Benchmark for Cs2GeS4 (C2/m)

Volume. Calculations give 31.73 Å³/atom with r2SCAN+rVV10. Experiment gives 32.09 Å³/atom (293 K, diffraction).